DFT results

We ran r²SCAN on Zr3TaC (Pm-3m) and found that its density of states within about 0.4 eV of the Fermi level is 0.919 states/eV per atom.

We ran HSE06 on Y4PNS2 (P2/m) and found that its density of states within about 0.2 eV of the Fermi level is 0.252 states/eV per atom.

When BaMn2NAs (I4mm) is calculated with HSE06 (remark: doubtful: it relaxed to a cell whose proportions differ from the given one's by over 8%), the magnetic moment is 2.00 μB/atom.

In experiments on LuHg (Pm-3m), the volume is 23.46 Å³/atom (diffraction). We ran r²SCAN on B2 LuHg and found that its volume is 23.8 Å³/atom.

We ran PET-OMat-S (machine-learned potential) on Sr2MnO2Cl2 (I4/mmm) (under uniaxial strain of +0.8% in the [001] direction) and found that its lowest optical phonon at the zone centre (negative if imaginary) is 80.08 cm⁻¹.

We ran r²SCAN on K2MgGeSe4 (I-42m) (under biaxial strain of +3.6% in the (110) plane) and found that its static dielectric constant is 8.5.

When CaAuAs (P-6m2) is calculated with PET-OMAD-S (machine-learned potential) (remark: without LO-TO splitting), the highest zone-center phonon is 195 cm-1.

When ZnLuNO (Pmma) is calculated with r2SCAN+D4, the formation energy is -1.90 eV/atom.

When Cd4Pd2GaAl (P-6m2) is calculated with PBEsol, the resistivity at 300 K is 8.2 μΩ cm.

When KBrCl2 (R-3m) is calculated with vdW-DF2, the elastic constant C13 is 9.50 GPa, the elastic constant C33 is 39.11 GPa, the elastic constant C44 is 5.91 GPa, the Poisson's ratio (Hill average) is 0.405, the longitudinal speed of sound in a polycrystal is 2.820 km/s and the transverse speed of sound in a polycrystal is 1.126 km/s.

We ran HSE06 on Mg2Zn3S4Te (R3m) (under biaxial strain of +1.5% in the (0001) plane) and found that its lowest optical phonon at the zone centre (negative if imaginary) is 32.58 cm⁻¹.

We ran PBEsol on IrAl7 (Cmmm) and found that its elastic Debye temperature is 407.6 K.

We ran PBEsol+DMFT on Ta2Mo4CrWN4 (I4mm) and found that its largest lasting moment of a d shell in the paramagnet is 2.544 μB and its largest instantaneous moment of a d shell is 3.026 μB.

When Mg4SeTe3 (R3m) is calculated with r²SCAN, the density is 3.647 g/cm³, the mean distance to the nearest neighbour is 2.710 Å, the lattice constant a is 4.478 Å, the lattice constant c is 43.97 Å and the mean distance from the Se site to its 4 nearest neighbours is 2.652 Å.

When W4CuAl3 (P3m1) is calculated with LDA, the computed band gap is 0.00 eV.

We ran GFN1-xTB (tight binding) on In3P2As (Imm2) (remark: without LO-TO splitting) and found that its highest zone-center phonon is 340 cm-1.